{"formula": "half-Heusler RuZrTe", "xc": "r2SCAN meta-GGA", "heat of formation [eV atom⁻¹]": -0.83}
{"formula": "CuAu-type HgZr", "xc": "DFT-LDA", "volume per atom [Å^3/atom]": 19.9, "measured": "volume 20.65 Å³/atom (diffraction)"}
{"formula": "TlAu₂Li₃", "sg": "P4/mmm, no. 123", "xc": "r2SCAN meta-GGA", "volume per atom [Å^3/atom]": 16.6}
{"formula": "BiP (bismuth monophosphide)", "sg": "Cmc2₁, no. 36", "xc": "DFT-LDA", "volume per atom [Å^3/atom]": 24.5}